Simulation summary

DFT-PBE run on zinc-blende GaAs (space group F-43m), at 3 GPa finished: calculated electronic band gap = 0.48 eV; vs measured: GaAs (sphalerite, F-43m) at ambient pressure: band gap 1.43 eV (at Γ)
HSE06@PBE run on Al3PAs2 (space group I-4m2) finished: calculated electronic band gap = 2.11 eV
GW (G₀W₀@LDA) run on cubic dipotassium telluride (K2Te) (space group Fm-3m, No. 225) finished: calculated electronic band gap = 3.63 eV
HSE03 run on tetragonal ZrSnS4 (space group I-4, No. 82) finished: calculated electronic band gap = 2.20 eV
DFT (LDA) run on lime (CaO) finished: calculated electronic band gap = 3.45 eV; vs measured: band gap 6.9 eV (rocksalt)
PBE+D3 run on rorisite (CaFCl) (space group P4/nmm) finished: calculated electronic band gap = 5.63 eV
HSE06@PBE run on PbFCl-type PbFI finished: calculated electronic band gap = 2.62 eV
HSE06@PBE run on zinc-blende aluminum monophosphide (space group F-43m, No. 216), -2% [001] uniaxial strain finished: calculated electronic band gap = 2.12 eV; vs measured: unstrained AlP (F-43m): band gap 2.5 eV (4 K, excitonic edge of the indirect gap)
PBE+D4 run on cubic AuGa2 (space group Fm-3m, No. 225), -1.5% [001] uniaxial strain finished: calculated electronic band gap = 0.00 eV; vs measured: unstrained AuGa2 (CaF2 type, Fm-3m): band gap 0 eV (a metal, no gap)
DFT-PBEsol run on rhombohedral calcium carbodiimide (CaCN2) (space group R-3m, No. 166) finished: calculated electronic band gap = 3.53 eV
DFT (r2SCAN) run on TlGaSe2 (space group I4/mcm) finished: calculated electronic band gap = 0.85 eV; vs measured: TlGaSe2 (monoclinic, C2/c): band gap 1.95 eV (indirect)
SCAN run on tetragonal ordered AlP0.5Sb0.5 (space group P-4m2, No. 115) finished: calculated electronic band gap = 0.90 eV
PBE0 run on quartz (silicon(IV) oxide) (space group P3121, No. 152) finished: calculated electronic band gap = 8.34 eV; vs measured: band gap 9.0 eV (quartz, approximate)
hybrid DFT (HSE06) run on hexagonal TiGe (space group P63mc, No. 186), in the unit cell of SnGe finished: calculated electronic band gap = 1.04 eV
DFT-PBE run on CaC2-type yttrium dicarbide, P = 3 GPa finished: calculated electronic band gap = 0.00 eV; vs measured: YC2 (CaC2 type (C11a), body-centred tetragonal, I4/mmm) at ambient pressure: band gap 0 eV (a metal, no gap)
DFT (LDA) run on Mg2TeSe (space group Cm) finished: calculated electronic band gap = 2.00 eV
PBE0 run on rock-salt lithium iodide, +2% [001] uniaxial strain finished: calculated electronic band gap = 5.94 eV; vs measured: unstrained LiI (rock salt, Fm-3m): band gap 6.1 eV (mostly low-temperature values)
DFT (r2SCAN) run on trigonal MgZn2O3 (space group P3m1, No. 156), +0.5% [0001] uniaxial strain finished: calculated electronic band gap = 1.76 eV; vs measured: MgZn2O3 (alloy, P63mc): band gap 3.99 eV (film, optical transmission)
MS2 run on rhombohedral Nb2VB6 (space group R-3m, No. 166) finished: calculated electronic band gap = 0.00 eV
PBE+rVV10L run on rock-salt LaP (space group Fm-3m) finished: calculated electronic band gap = 0.00 eV
GW (G₀W₀@PBEsol) run on 3C-carborundum, P = 5 GPa finished: calculated electronic band gap = 2.22 eV; vs measured: SiC (β (cubic, diamond-type), F-43m) at ambient pressure: band gap 2.2 eV
LDA (VWN) run on cubic caesium potassium antimonide (CsK2Sb) (space group Fm-3m, No. 225), P = 4.5 GPa finished: calculated electronic band gap = 1.24 eV; vs measured: CsK2Sb (Fm-3m) at ambient pressure: band gap 1.0 eV
hybrid DFT (HSE06) run on orthorhombic ferrous disulfide finished: calculated electronic band gap = 2.07 eV
PBEsol+SOC run on B2 ScRu (space group Pm-3m), +1% biaxial strain in the (001) plane finished: calculated electronic band gap = 0.00 eV
revPBE run on rhombohedral ScCuO2, P = 7.5 GPa finished: calculated electronic band gap = 2.22 eV; vs measured: ScCuO2 (3-layer polytype, R-3m) at ambient pressure: optical gap 3.88 eV (powder, UV-vis absorption spectra)
B3LYP run on zinc-blende cadmium(II) telluride finished: calculated electronic band gap = 1.86 eV; vs measured: band gap 1.47 eV (300 K)
DFT (r2SCAN) run on cubic SrAl2 (space group Fd-3m, No. 227), in the unit cell of SrRh2 finished: calculated electronic band gap = 0.00 eV
optB86b-vdW run on tetragonal Al2BP3 (space group I-4m2, No. 119) finished: calculated electronic band gap = 0.85 eV
DFT-PBEsol run on rhombohedral ordered Sc0.5In0.5N (space group R-3m, No. 166), (10-10) biaxial strain, ε = -2.4% finished: calculated electronic band gap = 1.83 eV
DFT-PBE run on rhombohedral KYS2 (space group R-3m, No. 166) finished: calculated electronic band gap = 2.29 eV; vs measured: KYS2 (R-3m): band gap 4.01 eV (doped, band edge in photoluminescence excitation)
HSE06@PBE run on orthorhombic ordered Sn0.75Si0.25O2 (space group Immm, No. 71) finished: calculated electronic band gap = 3.27 eV
HSE06@PBE run on trigonal CaMg2Sb2 (space group P-3m1, No. 164), P = 2 GPa finished: calculated electronic band gap = 1.24 eV